Calculated properties

Compound & Symmetry & System & observed & Method & Remark & Result \\
\hline
cubic K2SnBr6 & Fm-3m & -1% biaxial strain in the (110) plane & - & GGA-PBE & without LO-TO splitting & top zone-centre optical mode 204 cm⁻¹ \\
GeTi$_2$VO$_8$ & Cmm2 & - & - & PET-OMat-S (machine-learned potential) & without LO-TO splitting & top zone-centre optical mode 767 cm⁻¹ \\
PbSbO$_3$ & Fm-3m & - & - & rSCAN & doubtful: it includes the strain energy of another functional's geometry & formation energy from the elements -1.3 eV per atom \\
Nb$_2$ZrMoO$_8$ & Pmm2 & uniaxially strained by +3% along [010], zero transverse strain & - & MACE-MPA-0 (machine-learned potential) & - & elastic strain energy 9.641 meV per atom; uniaxial normal stress (compression negative) 8.831 GPa \\
cubic barium zirconium oxide & - & Amm2 starting geometry & volume 14.73 Å³/atom (diffraction) & GGA-PBE & - & average volume per atom 15 Å^3/atom \\
ordered W$_{0.375}$Mo$_{0.625}$N & P-6m2 & ε$_{biax}$ = -2.25% in the (0001) plane & - & MACE-MPA-0 (machine-learned potential) & - & average volume per atom 10 Å^3/atom \\
PbAl$_2$ZrO$_6$ & I-42m & - & - & HSE06@PBE & - & theoretical min. direct gap 4.189 eV \\
Au$_3$Cu$_3$Sn$_5$Bi & P3m1 & ε$_{biax}$ = +2.4% in the (0001) plane & - & DFT-LDA & - & theoretical VBM–CBM gap 0.0 eV \\
HfTe2 & P63mc & - & - & PBE+D3(BJ) & - & elastic constant C$_{33}$ 47.91 GPa; elastic constant C$_{44}$ 12.85 GPa; Hill-averaged Poisson ratio 0.231 \\
PbSi4Ge5 & R3m & - & - & MACE-MPA-0 (machine-learned potential) & - & elastic constant C$_{44}$ 25.52 GPa \\
HfTiCl8 & P2 & - & - & PBE+D3(BJ) & - & theoretical VBM–CBM gap 2.3 eV \\
YRuBi & F-43m & - & - & vdW-DF2 & - & density of electronic states g(E) within roughly 0.2 eV on either side of the Fermi level 1.426 states/eV per atom; mean Fermi speed 2.912 10⁵ m/s; arithmetic mean of the Voigt and Reuss shear moduli 26.17 GPa; VRH Young's modulus 70.01 GPa; elastic constant C$_{11}$ 114.2 GPa; elastic constant C$_{12}$ 50.69 GPa \\
SnZnSSe & P-6m2 & external pressure of 1 GPa & - & rev-vdW-DF2 & - & (V − V$_0$)/V$_0$ -5.428 % \\
Si3C2Ge & Cmc21 & - & - & GGA-PBE & - & density of electronic states g(E) within roughly 0.4 eV on either side of the Fermi level 0.203 states/eV per atom \\
Ag$_2$CuNbO$_4$ & P-6m2 & same cell size and shape as Na$_2$CuNbO$_4$ & - & GGA-PBE & - & theoretical VBM–CBM gap 0.0 eV \\
ordered Hf$_{0.5}$Zr$_{0.5}$O$_2$ & P-4m2 & ε$_{biax}$ = +1.2% in the (001) plane & - & LAK & - & theoretical min. direct gap 4.809 eV \\
ordered Ge$_{0.75}$Si$_{0.25}$ & P-6m2 & -2% [0001] uniaxial strain & - & GFN1-xTB (tight binding) & without LO-TO splitting & top zone-centre optical mode 389 cm⁻¹ \\
wurtzite GaN & P63mc & - & band gap 3.4 eV (bulk) & PW91 & - & theoretical VBM–CBM gap 1.7 eV \\
BaMgOS & Cmcm & - & - & GGA-PBEsol & - & formation energy from the elements -2.3 eV per atom \\
GeSi3 & P21/m & at 1.5 GPa & - & Tersoff (force field) & - & minimum optical phonon frequency ω$_{min}$ at the Γ point (imaginary modes negative) 127.5 cm⁻¹ \\
Cr$_4$ZnSiC$_2$ & P-6m2 & ε$_{biax}$ = +1.6% in the (0001) plane & - & GGA-PBEsol & - & a 2.868 Å; lattice parameter c 12.03 Å; density 6.309 g/cm3; average distance from each atom to its closest neighbor 2.104 Å; shortest C–neighbor distance in the first coordination shell 1.930 Å; maximum first-shell bond length around carbon 1.985 Å \\
ordered In$_{0.8}$Al$_{0.2}$N & R3m & - & - & optB88-vdW & - & formation energy from the elements -0.4 eV per atom \\
L12 trinickel silicide & - & - & - & GGA-PBE & - & minimum optical phonon frequency ω$_{min}$ at the Γ point (imaginary modes negative) 195.9 cm⁻¹ \\
beta-quartz silicon(IV) oxide & - & - & SiO2 (phase not stated): formation enthalpy -911 kJ/mol (298 K, crystalline) & PBE+D3 & - & formation energy from the elements -2.8 eV per atom \\
cubic boron monoarsenide & F-43m & under biaxial strain of +1% in the (001) plane, other dimensions fixed & - & GFN1-xTB (tight binding) & - & elastic strain energy 3.008 meV per atom; average in-plane stress (tensile positive) 3.599 GPa \\
YSn$_3$ & Fm-3m & - & - & RPBE & - & theoretical VBM–CBM gap 0.0 eV \\
indium gallium zinc oxide & R3m & -1.5% [0001] uniaxial strain & - & GGA-PBE & - & hole effective mass (harmonic mean over directions) 1.109 m_e \\
Co5Ge2Si3 & P4/mmm & +2.25% biaxial strain in the (001) plane & - & SevenNet-0 (machine-learned potential) & - & average volume per atom 12 Å^3/atom \\
RuCoInAl & P4mm & - & - & GGA-PBE & - & formation energy from the elements -0.2 eV per atom \\
rock-salt scandium(III) nitride & Fm-3m & - & volume 11.39 Å³/atom (diffraction) & GGA-PBEsol & - & average volume per atom 11 Å^3/atom \\
B2 PdCu & Pm-3m & - & volume 13.34 Å³/atom (diffraction) & PET-OMat-S (machine-learned potential) & - & average volume per atom 14 Å^3/atom \\
TiHf2NbO8 & Pmmm & - & - & DFT-LDA & - & average volume per atom 11 Å^3/atom \\